Crystal & Space group & Case & Functional & Remark & Result & experiment \\
\hline
MgAlY6C2 & P4/mmm & 2 + 2 superlattice & GGA-PBEsol & - & formation energy -0.34 eV atom⁻¹ & - \\
Mo$_{2}$NiPt & Pmm2 & (3,3) superlattice & SevenNet-0 (machine-learned potential) & - & formation energy -0.23 eV atom⁻¹ & - \\
Y2CuInC & P4/mmm & - & LDA+U & - & electronic density of states near the Fermi level (within about 0.4 eV) 0.706 states/eV per atom & - \\
Cu$_{2}$SnSTe$_{2}$ & Imm2 & - & HSE06 hybrid DFT & - & formation energy -0.28 eV atom⁻¹ & - \\
CdSbP & R3m & - & HSE06 hybrid DFT & - & electronic density of states near the Fermi level (within about 0.4 eV) 0.324 states/eV per atom & - \\
KNaNb$_{2}$O$_{6}$ & P4mm & (2,2) superlattice & EV93 & - & reflectance at 589 nm 18.07 %; index of refraction at 589 nm 2.479; extinction coefficient κ (λ = 589 nm) 0.000; index of refraction at 193 nm 0.977; extinction coefficient κ (λ = 193 nm) 0.722 & Na0.5K0.5NbO3 (alloy, Amm2): refractive index = 2.247 (film, at 670 nm, in the basal plane, 298 K, waveguide refractometry) \\
ordered Zr$_{0.5}$Ti$_{0.5}$Ir$_{3}$ & Fm$\bar{3}$m & (1,1) superlattice & r2SCAN meta-GGA & - & electronic density of states near the Fermi level (within about 0.4 eV) 0.710 states/eV per atom & - \\
RbCuC$_{2}$ & P4$_{2}$/mmc & - & r2SCAN meta-GGA & - & onset energy of strong light absorption (abs. coeff. 10/μm) 2.413 eV; reflectance at 589 nm 17.51 %; index of refraction at 589 nm 2.438; extinction coefficient κ (λ = 589 nm) 0.043; index of refraction at 193 nm 1.500; extinction coefficient κ (λ = 193 nm) 0.392 & - \\
NbMoS$_{4}$ & R3m & (2,2) superlattice & HISS & - & computed band gap E$_{g}$ 0.00 eV & - \\
AuIn & P6$_{3}$/mmc & - & GGA-PBEsol & - & formation energy -0.23 eV atom⁻¹ & AuIn (phase not stated): formation enthalpy = -10.8 kcal/mol, or -0.234 eV/atom (298.15 K) \\
Gd$_{2}$VAsO$_{8}$ & I$\bar{4}$m2 & (1,1) superlattice & PBEsol+U & - & net magnetization 1.17 Bohr magnetons per atom & - \\
Co$_{2}$FeAl & Fm$\bar{3}$m & - & GGA-PBEsol & - & electronic density of states near the Fermi level (within about 0.4 eV) 0.478 states/eV per atom; spin polarization ratio near the Fermi energy -10.23 %; maximum site-projected spin moment 2.690 Bohr magnetons; magnetocrystalline anisotropy energy (MAE, easy axis positive) 0.000 meV per atom; volumetric magnetocrystalline anisotropy K$_{mc}$ (positive for easy axis, negative for easy plane) 0.000 MJ/m³; orbital magnetic moment μ$_{L}$ of the most magnetic species 0.050 Bohr magnetons & CoFe0.5Al0.5 (Pm-3m): ordered moment = 2.68 μB (film, 10 nm, for Fe, 300 K, XMCD sum rules) \\
MnAlB & C2/m & - & r2SCAN-L & doubtful: it includes the strain energy of another functional's geometry & formation energy -0.30 eV atom⁻¹ & - \\
CoPt$_{2}$NiAl$_{4}$ & Pmmm & - & rVV10 & - & electronic density of states near the Fermi level (within about 0.4 eV) 0.453 states/eV per atom; spin polarization ratio near the Fermi energy -10.07 %; maximum site-projected spin moment 0.801 Bohr magnetons & - \\
Sr$_{2}$Li$_{2}$BiSbTe$_{6}$ & Pm & (1,1) superlattice & AM05 & - & harmonic mean of the directional hole effective masses 0.659 m0 & - \\
ZrScAl & P3m1 & (2,2) superlattice & WC & - & electronic density of states near the Fermi level (within about 0.4 eV) 1.111 states/eV per atom & - \\